DFT results

anorpiment (As2S3) [P-1]
functional: r2SCAN+rVV10
atomic volume: 25 Å3/atom
measured: volume 24.42 Å³/atom (diffraction)

Ag2BeSnTe4 [I-4, no. 82]
functional: r2SCAN+rVV10
atomic volume: 30 Å3/atom

rhombohedral Sm
functional: r²SCAN
atomic volume: 34 Å3/atom
measured: volume 33.12 Å³/atom (diffraction)

V5Si3N [P6_3/mcm, no. 193]
functional: r²SCAN
atomic volume: 12 Å3/atom

alpha-AgGaO2
functional: r²SCAN
atomic volume: 12 Å3/atom
measured: AgGaO2 (Pna21): volume 13.59 Å³/atom (293 K, diffraction)

Cu2MgSiS4 [Pmn21]
functional: r2SCAN+U
atomic volume: 19 Å3/atom
measured: volume 18.83 Å³/atom (293 K, diffraction)

SrMg2Sb2 [P-3m1, no. 164]
functional: r2SCAN+rVV10
atomic volume: 30 Å3/atom
measured: volume 29.96 Å³/atom (diffraction)

BaGa2Sb2O7 [C2, no. 5]
functional: r2SCAN+rVV10
atomic volume: 18 Å3/atom